## MoTe2, V substituting for Mo in a sheet, 1 in 12
r²SCAN results
remark: doubtful
ΔE_sub: 0.1 eV

## CrRu5 (P-62m, No. 189)
r²SCAN results
formation energy from the elements: 0.1 eV per atom

## KTlCdSnTe4 (I222, No. 23)
HSE results
average volume per atom: 35 Å^3/atom

## CaAg2Zn9 (C2/m, No. 12), neutral Zn vacancy (VZn) (site 2 of 3), 36-atom cell, from the pure elements
r2SCAN+D3(BJ) results
defect formation enthalpy ΔHf: 0.9 eV

## CaBi2O4 (C2/m, No. 12), Bi-site Mg (MgBi), 1 in 8
MACE-MPA-0 (machine-learned potential) results
ΔE_sub: -1.6 eV

## BaRh2In5 (Immm, No. 71)
r²SCAN results
formation energy from the elements: -0.5 eV per atom

## Al5P2As2Sb (Cm, No. 8)
HSE results
formation energy from the elements: -0.6 eV per atom

## Au2AgInSb (P3m1, No. 156), (11-20) facet, 8.6 Å film
HSE results
remark: doubtful: it includes the strain energy of another functional's geometry
specific surface energy: 0.4 J/m2

## InCuGa2O4 (C2/m, No. 12), neutral Ga-on-Cu antisite defect (GaCu), 32-atom cell
HSE results
average DOS within approximately ±0.4 eV of the Fermi level: 0.114 states/eV per atom

## HfZr2TiMo2O12 (P1, No. 1)
vdW-DF results
largest local magnetic moment (spin contribution): 1.510 μ_B

## Ag8SeTe3 (P1, No. 1)
HSE results
calculated largest eigenvalue gap in the neighborhood of the Fermi level: 0.603 eV
calculated ε(lowest unoccupied) − ε(highest occupied): 0.603 eV

## HfVSe3Te (Pm, No. 6)
rev-vdW-DF2 results
remark: doubtful: the cell isn't fully relaxed
formation energy from the elements: -0.9 eV per atom

## Ca2SnSe4 (Pbam, No. 55), (010) facet, 11.7 Å film
HSEsol results
calculated smallest direct gap: 1.461 eV

## Ga2AlN3 (Cc), Cd substituting for Al, 1 in 6
GGA-PBEsol results
remark: doubtful: the moment doesn't fit the electron count, so bands are partly filled on this k-mesh
calculated largest eigenvalue gap in the neighborhood of the Fermi level: 1.958 eV
calculated ε(lowest unoccupied) − ε(highest occupied): 0.000 eV
measured: Ga2AlN3 (alloy, P63mc): band gap 4.09 eV (film, photoluminescence peak)

## La3Rh2 (R-3)
HSE results
average DOS within approximately ±0.4 eV of the Fermi level: 0.650 states/eV per atom

## CoPdNi2 (R3m, No. 160)
r²SCAN results
remark: without LO-TO splitting
maximum zone-center phonon frequency (no LO-TO splitting): 297 cm-1

## Mg2Ru2P (P4/mbm, No. 127), (100) facet, 9.0 Å film
HSEsol results
calculated band gap: 0.0 eV

## RbKPtTe2 (Imm2)
TM results
conduction-band effective mass: 0.41 m₀

## Pd2Ni (Immm, No. 71)
PET-OMat-S (machine-learned potential) results
remark: without LO-TO splitting
maximum zone-center phonon frequency (no LO-TO splitting): 206 cm-1

## Pt5NiGeSi2 (I-4m2, No. 119)
GGA-PBEsol results
average DOS within approximately ±0.2 eV of the Fermi level: 0.308 states/eV per atom
arithmetic mean of the Voigt and Reuss shear moduli: 65.23 GPa
isotropic Young's modulus in the Voigt–Reuss–Hill (VRH) scheme: 177.2 GPa
elastic stiffness coefficient c11: 293.6 GPa
elastic stiffness coefficient c12: 202.1 GPa
elastic stiffness coefficient c13: 168.5 GPa

## LaCu2Zn10 (P-1)
r²SCAN results
average DOS within approximately ±0.4 eV of the Fermi level: 0.322 states/eV per atom

## YPt5As (P4/mmm, No. 123), As-site P (PAs), 1 in 4
optPBE-vdW results
average DOS within approximately ±0.4 eV of the Fermi level: 0.291 states/eV per atom

## In3GaP4 (P-4m2, No. 115), Ga-site B (BGa), 1 in 4
HSE results
ΔE_sub: 2.0 eV

## La2Ni4AlP3 (P-4m2, No. 115)
r2SCAN+SOC results
average DOS within approximately ±0.4 eV of the Fermi level: 0.542 states/eV per atom